LDA run on Bi3SbS6, Pb(Bi) (site 2 of 3) in a sheet, 1-in-6 replacement (remark: doubtful) finished: E_vac − E_F = 6.2 eV
PBE run on Ga5PSb4 (R3m) finished: DOS within ~0.4 eV of E_F = 0.062 states/eV per atom
PBE0@PBE run on Cd2SSe (P3m1), (11-20) surface, film 8.4 angstroms in thickness finished: EA = 3.7 eV
r2SCAN run on NbNiAl2 (I-4m2), Zn(Al) (site 1 of 2), 1-in-18 replacement (remark: doubtful: it includes the strain energy of another functional's geometry) finished: ΔE_sub = 0.7 eV
PBEsol run on Ta2N (I4_1/amd), (110) surface, film 7.7 angstroms in thickness finished: E_vac − E_F = 3.7 eV
LDA (VWN) run on r-BN (R3m), atomically thin sheet, N = 2 layers finished: CBM effective mass = 0.50 m₀
SevenNet-0 (machine-learned potential) run on orthorhombic tridymite (SiO2) (C222_1) finished: cell volume per atom = 16 Å3/atom; vs experiment: volume = 15.08 Å³/atom (diffraction)
PBEsol run on Li2PdH4 (I4/mmm), Pd(Li)^{0}, supercell of 28 atoms (remark: doubtful) finished: total spin magnetic moment of the cell = 0.199 μB, largest on-site spin moment = 0.078 μB
PBEsol run on Sn3N4 (P31c), C(N) (site 4 of 4), 1-in-16 replacement finished: lattice parameter a = 9.138 Å, length of lattice vector c = 6.577 Å, average bond length at the dopant site (3 nearest neighbors) = 2.104 Å, relative change in volume per atom = 0.514 %
PBE run on VPt2, (001) film, about 13 Å thick, with Ni for the outermost Pt finished: E_vac − E_F = 4.7 eV
PET-MAD-S 1.6 (machine-learned potential) run on GeBiSbTe4 (R3m), neutral Sb vacancy, 28-atom cell, from the pure elements (remark: doubtful: it includes the strain energy of another functional's geometry) finished: ΔE_f = 0.8 eV
LDA run on HfTiSi2 (Pmc21), neutral Ti interstitial, 32-atom cell, from the pure elements finished: ΔE_f = 4.1 eV
PBEsol run on CuO (P4_2/mmc) finished: DOS within ~0.2 eV of E_F = 0.550 states/eV per atom, mean Fermi velocity ⟨v_F⟩ = 2.998 10⁵ m/s
PBEsol run on WMoO4 (Cmmm), (010) surface, film 14.0 angstroms in thickness finished: surface energy σ = 1.5 J m-2
PBE0@PBE run on GaB5As6 (Cm), neutral Ga-on-B antisite (site 4 of 5), 36-atom cell finished: calculated largest E_g near the Fermi energy = 1.712 eV, calculated energy separation between the highest filled and lowest empty states = 1.712 eV
rev-vdW-DF2 run on TiW2 (Cmmm), (010) surface, film 20.2 angstroms in thickness finished: calculated electronic band gap = 0.0 eV
PBE+D3 run on AlCl3 (C2/m), sheet, 3 layers finished: EA = 2.5 eV
PBEsol run on zincblende ZnS, (110) surface, film 7.6 angstroms in thickness finished: calculated electronic band gap = 2.5 eV; vs experiment: bulk ZnS (β, F-43m): band gap = 3.6 eV (0 K)
PBEsol run on Na2CrO4 (Cmcm) finished: lattice parameter a = 5.855 Å, lattice parameter b = 9.216 Å, length of lattice vector c = 7.105 Å, mass per unit volume = 2.806 g/cm^3, average nearest-neighbor distance ⟨d_NN⟩ = 1.840 Å, mean Na–neighbor distance (4 nearest neighbors) = 2.384 Å; vs experiment: a = 5.862, b = 9.251, c = 7.145 Å (diffraction, on the paper's own axes), density = 2.723 g/cm³ (given as specific gravity)
PET-OMat-S (machine-learned potential) run on PtNiGeSi (P2_1) finished: cell volume per atom = 14 Å3/atom
PBEsol run on L10 NiPt finished: total magnetic moment per atom = 0.5 Bohr magnetons per atom; vs experiment: Ni0.5Pt0.5 (alloy, Fm-3m): saturation moment per atom = 0.22 μB (average moment per atom)
LDA run on W2Se3S (Cm), atomically thin sheet, N = 2 layers (remark: doubtful) finished: ionization energy = 5.3 eV
r2SCAN run on Sn4S5Se3 (R3m) (remark: doubtful) finished: hole conductivity effective mass (directional harmonic mean) = 0.726 m₀
LDA run on LaSO (Cmce), (110) surface, film 8.0 angstroms in thickness finished: calculated electronic band gap = 1.8 eV; vs experiment: LaSO (Cmce): optical gap = 2.56 eV (the onset of absorption within the sulphur pairs, at an unstated temperature, by diffuse reflectance, on a powder)